Simulation summary

With DFT-HSE06, we obtain for the point defect V$_{Lu}^{0}$ in Sr$_2$LuNbO$_6$ double perovskite (40-atom host supercell) a computed widest DOS gap near the Fermi level E$_F$ of 2.756 eV, a computed ε(lowest unoccupied) − ε(highest occupied) of 0.545 eV, a total spin moment m$_s$ of the cell of 3 Bohr magnetons and a largest local magnetic moment (spin contribution) of 0.556 Bohr magnetons.

Calculations on Cu1 H1 O5 Se1 Tl1 (P2$_1$/m, monoclinic) with DFT-HSE06 (remark: not the ground state; doubtful) yield a computed widest DOS gap near the Fermi level E$_F$ of 3.622 eV.

With TPSSh, we obtain for the point defect V$_{S}^{0}$ (site 3 of 3) in Cd2 Pb3 S5 (C2/m, monoclinic) (30-atom host supercell) a computed widest DOS gap near the Fermi level E$_F$ of 0.860 eV and a computed ε(lowest unoccupied) − ε(highest occupied) of 0.860 eV.

With DFT-HSE06, we obtain for the point defect Fe$_{Mg}$ in C2 Mg1 (P4$_2$/mnm, tetragonal) (substituted fraction x = 1/16) a computed widest DOS gap near the Fermi level E$_F$ of 2.547 eV, a computed ε(lowest unoccupied) − ε(highest occupied) of 2.547 eV, a total spin moment m$_s$ of the cell of 2 Bohr magnetons and a largest local magnetic moment (spin contribution) of 2.067 Bohr magnetons.

Calculations on the point defect Sc$_{Zn}$ in LiNbO3-type ZnGeO$_3$ (substituted fraction x = 1/8) with DFT-HSE06 yield a computed widest DOS gap near the Fermi level E$_F$ of 3.342 eV and a computed ε(lowest unoccupied) − ε(highest occupied) of 0.000 eV.

Calculations on K1 La1 O6 Ti2 (Imm2, orthorhombic) with r2SCAN+D3(BJ)-ATM yield a computed widest DOS gap near the Fermi level E$_F$ of 2.371 eV and a computed ε(lowest unoccupied) − ε(highest occupied) of 2.371 eV.

With HISS, we obtain for sillimanite (Al$_2$SiO$_5$) a computed widest DOS gap near the Fermi level E$_F$ of 8.371 eV and a computed ε(lowest unoccupied) − ε(highest occupied) of 8.371 eV. In the lab, Al2SiO5 (Pnma) shows a band gap of 9.1 eV (single crystal, XPS valence edge plus core-level electron energy loss onset).

Calculations on the point defect Cu$_{Zn}$ in orthorhombic ZnGeN$_2$ (substituted fraction x = 1/8) with DFT-HSE06 (remark: doubtful) yield a computed widest DOS gap near the Fermi level E$_F$ of 1.994 eV. Measurements on undoped ZnGeN2 (Pna21) find a band gap of 3.3 eV (approximate value).

With DFT-HSE06, we obtain for Fe substituting for Zn (next to 3 Se and 1 Te) in Zn3Se2Te (C222) (1 in 12) a computed widest DOS gap near the Fermi level E$_F$ of 1.976 eV, a computed ε(lowest unoccupied) − ε(highest occupied) of 1.976 eV, a total spin moment m$_s$ of the cell of 4 Bohr magnetons and a largest local magnetic moment (spin contribution) of 3.594 Bohr magnetons.

With DFT-PBEsol, we obtain for neutral vanadium on the P site in a sheet of O5 P1 V1 (28-atom host supercell) a computed widest DOS gap near the Fermi level E$_F$ of 1.693 eV and a computed ε(lowest unoccupied) − ε(highest occupied) of 1.693 eV.

With PBEsol0, we obtain for Cd5 S6 Te2 Zn3 (R3m, rhombohedral) a computed widest DOS gap near the Fermi level E$_F$ of 0.922 eV and a computed ε(lowest unoccupied) − ε(highest occupied) of 0.922 eV.

Calculations on S5 Se1 Zn6 (C2, monoclinic) with DD-r2SCANH yield a computed widest DOS gap near the Fermi level E$_F$ of 3.566 eV and a computed ε(lowest unoccupied) − ε(highest occupied) of 3.566 eV.

With DFT-PBEsol, we obtain for the point defect Ca$_{Ba}$ (site 2 of 2) in Ba2 Bi1 Nb1 O6 (C2/c, monoclinic) (substituted fraction x = 1/8) a computed widest DOS gap near the Fermi level E$_F$ of 2.427 eV and a computed ε(lowest unoccupied) − ε(highest occupied) of 2.427 eV. As measured, Ba2 Bi1 Nb1 O6 (double perovskite, R-3) has a band gap of 2.8 eV (film, 300 K, UV-vis-NIR absorption).

With DD-RSH-CAM, we obtain for wolframite InNbO$_4$ a computed widest DOS gap near the Fermi level E$_F$ of 5.998 eV and a computed ε(lowest unoccupied) − ε(highest occupied) of 5.998 eV.

With DFT-HSE06, we obtain for the point defect Se$_{Te}$ (next to 6 Pb) in Pb2 S1 Sn1 Te2 (P3m1, trigonal) (substituted fraction x = 1/8) (remark: doubtful: the cells may differ in a second way, such as a distortion that only some of them made, so their differences needn't come from the stated change) a computed widest DOS gap near the Fermi level E$_F$ of 0.518 eV and a computed ε(lowest unoccupied) − ε(highest occupied) of 0.518 eV.

With DFT (LDA), we obtain for a neutral Ti vacancy (site 2 of 2) in HfTi2SiO8 (Imm2) (48-atom cell) (remark: doubtful: the moment doesn't fit the electron count, so bands are partly filled on this k-mesh) a computed widest DOS gap near the Fermi level E$_F$ of 1.784 eV and a computed ε(lowest unoccupied) − ε(highest occupied) of 0.000 eV.

With DFT-HSE06, we obtain for the point defect V$_{Sb}^{0}$ (8-fold site) in Ba1 Ca1 Sb2 Zn1 (Cmc2$_1$, orthorhombic) (30-atom host supercell) a computed widest DOS gap near the Fermi level E$_F$ of 0.657 eV and a computed ε(lowest unoccupied) − ε(highest occupied) of 0.000 eV.

With DFT-r2SCAN, we obtain for the point defect Sn$_{Hg}^{0}$ in Ba1 Hg1 S4 Sn1 (Ama2, orthorhombic) (28-atom host supercell) a computed widest DOS gap near the Fermi level E$_F$ of 1.463 eV and a computed ε(lowest unoccupied) − ε(highest occupied) of 1.463 eV. As measured, undoped Ba1 Hg1 S4 Sn1 (Ama2) has a band gap of 2.77 eV (powder).

Calculations on Ga substituting for Al in Ca4Al6O13 (I-43m) (1 in 12) with DFT-PBEsol yield a computed widest DOS gap near the Fermi level E$_F$ of 3.873 eV and a computed ε(lowest unoccupied) − ε(highest occupied) of 3.873 eV.

Calculations on As1 Cu1 Se2 (Pnma, orthorhombic) with HSEsol yield a computed widest DOS gap near the Fermi level E$_F$ of 0.847 eV and a computed ε(lowest unoccupied) − ε(highest occupied) of 0.847 eV.

With DFT-HSE06, we obtain for the point defect Cd$_{Mn}$ in Cs1 Mn1 Te2 (P$\bar{1}$, triclinic) (substituted fraction x = 1/8) a computed widest DOS gap near the Fermi level E$_F$ of 0.591 eV, a computed ε(lowest unoccupied) − ε(highest occupied) of 0.000 eV, a total spin moment m$_s$ of the cell of 3 Bohr magnetons and a largest local magnetic moment (spin contribution) of 4.230 Bohr magnetons.

With DFT-HSE06, we obtain for the point defect Rh$_{Cu}$ in 2H beta-CuCNS (substituted fraction x = 1/8) a computed widest DOS gap near the Fermi level E$_F$ of 2.042 eV and a computed ε(lowest unoccupied) − ε(highest occupied) of 0.000 eV. Measurements on undoped CuCNS (P63mc) find a band gap of 3.6 eV.

With MS-B86bl, we obtain for H1 La2 Li1 O3 (Immm, orthorhombic) a computed widest DOS gap near the Fermi level E$_F$ of 2.285 eV and a computed ε(lowest unoccupied) − ε(highest occupied) of 2.285 eV.

Calculations on the point defect H$_{i}^{0}$ in Cl3 Cr1 Rb1 (C2/c, monoclinic) (40-atom host supercell) with RS-DDH (remark: not the ground state) yield a computed widest DOS gap near the Fermi level E$_F$ of 3.858 eV, a computed ε(lowest unoccupied) − ε(highest occupied) of 3.858 eV, a total spin moment m$_s$ of the cell of 31 Bohr magnetons and a largest local magnetic moment (spin contribution) of 3.598 Bohr magnetons.